Simulation summary

According to r2SCAN meta-GGA, Cu2Cd5 [P63/mmc] (+1.5% uniaxial strain along [0001], other dimensions held) has a DOS within ~0.4 eV of EF of 0.249 states/eV per atom.

According to MACE-MPA-0 (machine-learned potential), orthorhombic RuNiAl2 [Pmn21, #31] (remark: doubtful: it relaxed to a cell whose proportions differ from the given one's by over 8%; without LO-TO splitting) has a maximum zone-center phonon frequency (no LO-TO splitting) of 356 cm^-1.

According to DFT (PBE), LaTiO2S [P4/mmm] (at 4 GPa) has an a-axis lattice constant of 3.971 Å, a lattice constant c of 4.727 Å, a crystallographic density Dx of 5.588 g/cc, a ⟨dNN⟩ of 2.226 Å, a shortest bond length from Ti to its first coordination sphere of 1.985 Å and a longest Ti–X distance (X = first-shell neighbor) of 1.985 Å.

At the DFT-LDA level, monoclinic As3Sb [Pm, #6] (at a pressure of 1 GPa) shows a lowest Γ-point phonon frequency excluding acoustic modes (imaginary reported as negative) of 64.50 cm^-1.

At the r2SCAN meta-GGA level, hexagonal Mn2BiAs [P-6m2, #187] shows a DOS within ~0.2 eV of EF of 0.493 states/eV per atom, a Fermi-surface average of vF of 4.890 10⁵ m/s, a spin polarisation in the vicinity of the Fermi level of -16.55 % and a largest single-site spin moment (m_max) of 3.568 μB.

At the r2SCAN meta-GGA level, wurtzite GaAs [P63mc, #186] shows a mean atomic volume of 22.8 Å³/atom. As measured, GaAs (F-43m) has a volume of 22.59 Å³/atom (diffraction).

At the PET-OMat-S (machine-learned potential) level, CsBa2PCl2 [P-6m2] shows a C44 of 9.54 GPa.

At the DFT (PBE) level, Ta3AlC2 [P63/mmc] (-2.25% biaxial strain in the (0001) plane, other dimensions held) shows a DOS within ~0.4 eV of EF of 0.155 states/eV per atom, a ΔE vs. the undeformed cell of 25.75 meV per atom and a mean biaxial stress (tension positive) of -14.40 GPa.

At the DFT-LDA level, alpha-Ga2O3 [R-3c] (+1.5% uniaxial strain along [1-100]) shows an electron band mass of 0.23 m₀. As measured, Ga2O3 (alpha (corundum, rhombohedral), R-3c) has an electron mass of 0.297 m_e (film, in the basal plane, infrared ellipsometry).

According to DFT (PBEsol), InAlO3 [R-3c] (on the lattice of LaAlO3) has a calculated lowest direct bandgap of 1.358 eV.

According to DFT (PBEsol), orthorhombic NaAuS2 [Fdd2, #43] (in the unit cell of NaBiS2) has a ⟨dNN⟩ of 2.484 Å and a mean Au-site bond distance (CN = 6) of 2.695 Å.

At the MS2 level, orthorhombic ZrGeO4 [Pmn21, #31] (ε_biax = -1.5% in the (100) plane) shows a calculated lowest direct bandgap of 2.412 eV.

At the PET-OMat-S (machine-learned potential) level, trigonal Hf2Zr3NbN6 [P3m1, #156] (+2.4% [1-100]/[0001] shear strain) shows a ΔE vs. the undeformed cell of 2.347 meV per atom and a shear stress τ of 2.678 GPa.

According to DFT-LDA, tetragonal PbSnC2 [P-4m2, #115] has a compression modulus of 110 GPa.

At the DFT-LDA level, a 2D sheet of MoTe2 (+1.6% in-plane uniaxial strain perpendicular to the shortest lattice vector, other dimensions fixed) shows a lowest Γ-point phonon frequency excluding acoustic modes (imaginary reported as negative) of 119.2 cm^-1.

According to r2SCAN meta-GGA, a 2D sheet of LaZrBr2 (both in-plane lattice constants changed by +1.2%) has a DOS within ~0.2 eV of EF of 1.067 states/eV per atom, a ΔE vs. the undeformed cell of 1.788 meV per atom and a mean normal membrane stress (tension positive) of 0.895 N/m.